DFT results

According to DFT (PBE), tetragonal ordered Ga0.2Al0.8As0.8P0.2 (I-4, No. 82) (remark: doubtful: it includes the strain energy of another functional's geometry) has a formation energy referenced to the I-4 phases of GaAl4As5 and GaAl4P5 of -0.619 meV/atom.

According to DFT (PBE), the (010) surface of TiSi (Cmmm) (8.4 Å film) has a workfunction of 3.60 eV.

According to HSEsol, the (010) orthorhombic In3PSb2 surface (Imm2, No. 44) (13.4 Å thick film) has a CBM depth below vacuum of 4.03 eV.

At the HSE06 hybrid DFT level, the (11-20) rhombohedral ordered AlAs0.5Sb0.5 surface (R3m, No. 160) (18.7 Å thick film) shows a CBM depth below vacuum of 4.14 eV.

According to HSE06 hybrid DFT, aluminum-site gallium (next to 1 As and 3 Sb) in trigonal Al3BiAsSb (P3m1, No. 156) (1/12 substitution) has a calculated widest gap in the density of states around E_F of 0.544 eV and a calculated energy gap between occupied and unoccupied states of 0.544 eV.

According to MACE-MPA-0+D3(BJ) (machine-learned potential), a sheet of rhombohedral ZnIn2S4 (R3m) (1 layer) has a cleavage energy of 0.48 J/m2.

At the MACE-MPA-0 (machine-learned potential) level, Rb2TeBr5Cl (I4mm) shows a maximum phonon frequency at Γ (simulation cell) of 233.3 1/cm.

At the r2SCAN meta-GGA level, the (001) cubic ZrB12 surface (Fm-3m, No. 225) (11.1 Å thick film) shows a workfunction of 5.32 eV.

At the DFT (PBEsol) level, Ga4N3As (Amm2) shows a cell length a of 3.350 angstrom, a unit-cell parameter b of 6.865 angstrom, a lattice constant c of 9.678 angstrom, a ρ of 5.907 g/cm3, an avg. NN distance r_NN of 2.024 angstrom and an average distance d_avg from N to the 4 nearest atoms of 2.024 angstrom.

As measured, bulk In0.5Ga0.5P (phase not stated) has a band gap of 1.8 eV. At the HSE06@PBE level, the (100) orthorhombic ordered In0.5Ga0.5P surface (Pmn2_1, No. 31) (8.0 Å thick film) shows a calculated band-gap energy of 1.97 eV.

According to HSE06@PBE, the (110) thortveitite-type In2Ge2O7 surface (5.3 Å thick film) has an IP of 8.83 eV.

According to DFT (PBEsol), orthorhombic GaB2N3 (Imm2, No. 44) has an average volume per atom of 7.4 Å³ per atom.

According to PW91, the (100) monoclinic Pb3S2Se surface (C2/m, No. 12) (6.4 Å thick film) has a CBM depth below vacuum of 4.38 eV.

At the DFT (PBEsol) level, cubic Mo6AlPt (Pm-3, No. 200) shows a ρ of 10.97 g/cm3, an avg. NN distance r_NN of 2.514 angstrom, a cell length a of 4.943 angstrom, an average distance d_avg from Al to the 12 nearest atoms of 2.754 angstrom and an average distance d_avg from Pt to the 12 nearest atoms of 2.772 angstrom.

According to r2SCAN meta-GGA, trigonal SnPtSSe3 (P3m1, No. 156) has a near-Fermi-level density of states (DOS, window half-width ≈ 0.4 eV) of 0.135 states/eV per atom.

At the r2SCAN+rVV10 level, the (11-20) surface of Cd2HgZn2S5 (R3m) (6.0 Å film) (remark: doubtful: it includes the strain energy of another functional's geometry) shows a γ_surf of 0.52 J/m2.

At the HSE06 hybrid DFT level, orthorhombic ordered SnS0.5Se0.5 (Pmn2_1, No. 31) shows a calculated band-gap energy of 1.12 eV.

At the HSE06@PBE level, an atomically thin sheet of rhombohedral B2CSe (R3m, No. 160) (2-layer-thick film) (remark: doubtful) shows a CBM depth below vacuum of 3.21 eV.

According to DFT (PBEsol), gallium-site magnesium in monoclinic ordered Ga0.25Al0.75As0.5Sb0.25P0.25 (Pm, No. 6) (1/4 substitution) (remark: doubtful) has a substitutional energy of 0.31 eV.

According to HSE06@PBE, the (001) surface of monoclinic GaAlO3 (C2/m) (11.1 Å film) has a CBM depth below vacuum of 4.33 eV.

According to DFT (PBEsol), a (110) thin film of In (approximately 15 Å thick, with Al on the outermost In sites) (remark: doubtful) has a near-Fermi-level density of states (DOS, window half-width ≈ 0.2 eV) of 0.477 states/eV per atom.

According to rev-vdW-DF2, the neutral molybdenum vacancy in hexagonal SnMoS4 (P-6m2, No. 187) (cell size N_atoms = 24) has an average nearest-neighbor outward relaxation at the defect site of 0.109 angstrom and a largest host-atom relaxation distance of 0.127 angstrom.

At the HSE03 level, BiSb7Te12 (R3m) (remark: doubtful: the step to a band edge, which was taken from another method's bands, may not hold here) shows a calculated band-gap energy of 0.00 eV.

According to RPBE, cubic Cd4S3O (Pm-3m, No. 221) (remark: doubtful) has a near-Fermi-level density of states (DOS, window half-width ≈ 0.4 eV) of 0.057 states/eV per atom.

At the GFN1-xTB (tight binding) level, Sn3Si5 (Pm) shows a K_0 of 74 GPa.

As measured, GaTe (C2/m) has a band gap of 1.67 eV (nanostructure, 4 layers, room-temperature photoluminescence peak). According to HSE06@PBE, an atomically thin sheet of m-GaTe (2-layer-thick film) has a calculated band-gap energy of 1.78 eV.

At the rev-vdW-DF2 level, an atomically thin sheet of rhombohedral graphite (C) (R-3m, No. 166) (4-layer-thick film) shows an avg. NN distance r_NN of 1.423 angstrom, a distance between the outermost atomic planes of 10.02 angstrom and an average layer spacing d_avg of 3.341 angstrom.

At the PET-MAD-S 1.6 (machine-learned potential) level, Na2LiSc3N3Cl3 (Cm) shows a Voigt–Reuss–Hill shear modulus of 44.74 GPa, an aggregate Young's modulus Y (VRH) of 108.9 GPa, a maximum phonon frequency at Γ (simulation cell) of 577.6 1/cm, a formation energy referenced to the R3m phases of NaScNCl and LiScNCl of 3.419 meV/atom, a Poisson's ratio (Voigt–Reuss–Hill average) of 0.217 and a longitudinal wave speed c_L in a polycrystal of 6.423 km s⁻¹.

At the PET-OMat-S (machine-learned potential) level, trigonal Hf2TiC3 (P-3m1, No. 164) shows an enthalpy of formation of -0.92 eV atom⁻¹.

At the PBEsol+U level, rhombohedral ScCrFeCoO6 (R3, No. 146) (remark: doubtful: it includes the strain energy of another functional's geometry) shows a formation energy referenced to the R3 phases of Cr2FeCoO6 and Sc2FeCoO6 of -59.08 meV/atom.

At the DFT-LDA level, Ni8SnGeSi6 (Amm2) shows a near-Fermi-level density of states (DOS, window half-width ≈ 0.4 eV) of 0.321 states/eV per atom.

At the r2SCAN+D3(BJ) level, substitutional phosphorus in trigonal Se (P3_221, No. 154) (x_P = 3.7%) shows a lattice constant c of 5.020 angstrom, a mean distance between the dopant and its 2 nearest neighbours of 2.327 angstrom and an atomic volume change ΔΩ/Ω_0 of -2.258 %.